Calculated properties

Compound  Space group  Case  Theory  Volume [Å³ per atom]  experiment
B2NP  #156  +1% biaxial strain in the (10-10) plane  LDA  8.7  -
O2S  #4  at 6 GPa  rVV10  13.6  O2S (Aea2) at ambient pressure: volume = 18.45 Å³/atom (143 K, diffraction)
Ta5W  #12  -  HSE06  17.7  -
Pt5Ni  Amm2  -  PBEsol  14.5  -
Ag2CdS4Zr  #121  -  PET-MAD-S 1.6+D3(BJ) (machine-learned potential)  24.1  -
BrHILu  #186  -  r2SCAN+D3(BJ)  23.2  -
LaPdTe  #187  -  HSE06  25.3  -
Ba2CdTe2F2  P-4m2  -  SevenNet-0 (machine-learned potential)  29.4  -
Ba4Zn2BiAsSb2  Pm  -  PBEsol  33.5  -
YPtAuAg  I-4m2  -0.5% uniaxial strain along [001]  PBEsol  18.1  -
bct Si  #139  at 2 GPa  SevenNet-0 (machine-learned potential)  20.9  Si (Fd-3m) at ambient pressure: volume = 20.02 Å³/atom (diffraction)
AlGaS4Zn  #82  -  r2SCAN+D3(BJ)  20.5  -
Au3Nb  #166  -  PBEsol  17.4  -
ordered AlAs0.75Sb0.25  #25  -0.5% biaxial strain in the (001) plane  GFN1-xTB (tight binding)  22.4  -
Au2Ca3  #164  -  PET-MAD-S 1.6 (machine-learned potential)  27.9  -
rhombohedral BaTiO3  R3m  at 8 GPa  PBEsol  12.0  BaTiO3 (R3m) at ambient pressure: volume = 12.84 Å³/atom (diffraction)